Simulation summary

| Formula | Space group | Theory | Formation energy [eV atom⁻¹] | experiment |
|---|---|---|---|---|
| C1b MnPtSn | - | BEEF-vdW | -0.35 | - |
| CuHg(SeO3)2 | P21/c | BEEF-vdW | -0.62 | - |
| Cs3Nb2AsSe11 | Cc | vdW-DF-cx | -0.77 | - |
| LiCaAlF6 (LiCAF) | - | r2SCAN+rVV10 | -3.90 | - |
| cubic Laves phase ScIr2 | - | HSE06+D3 | -0.80 | formation enthalpy = -198.9 kJ/mol (powder, direct synthesis calorimetry) |
| PtS | P42/mmc | PET-OMat (a learned potential that was trained on PBE), at its own relaxed structure and not DFT's | -0.42 | formation enthalpy = -82.4 kJ/mol (cooperite, 298.15 K) |
| YbPO4 | I41/amd | HSE06+D3 | -3.12 | formation enthalpy = -1937 kJ/mol (powder, 298 K, oxide-melt drop solution calorimetry) |
| B2 TlCl | - | vdW-DF2 | -1.27 | formation enthalpy = -204 kJ/mol (cubic, 298 K) |
| karrooite (MgTi2O5) | - | DFT (r2SCAN) | -3.29 | formation enthalpy = -2509 kJ/mol (298 K, NIST-JANAF thermochemical tables) |
| B6P | R-3m | revPBE+D3 | -0.30 | formation enthalpy = -129.7 kJ/mol (298 K, from white phosphorus; uncertainty up to 25 kcal/mol; assumed Debye temperature used, vapour equilibrium) |
| InF3 | R-3c | DFT (LDA) | -2.68 | formation enthalpy = -1189.9 kJ/mol, or -3.0831 eV/atom (298 K) |
| PbBi2S4 | Pnma | HSEsol | -0.43 | - |
| Cu3CdTi4O12 | Im-3 | r2SCAN+U | -2.34 | - |
| FeCr2O4 | Fd-3m | r2SCAN0 | -2.45 | formation enthalpy = -1444.7 kJ/mol (chromite, 298 K) |
| dolomite (CaMg(CO3)2) | - | LAK | -2.35 | formation enthalpy = -556 kcal/mol (298 K) |
| Bi4GeTe7 | P-3m1 | DFT-PBEsol | -0.20 | formation enthalpy = -231.7 kJ/mol (powder, 298 K, EMF of concentration cells) |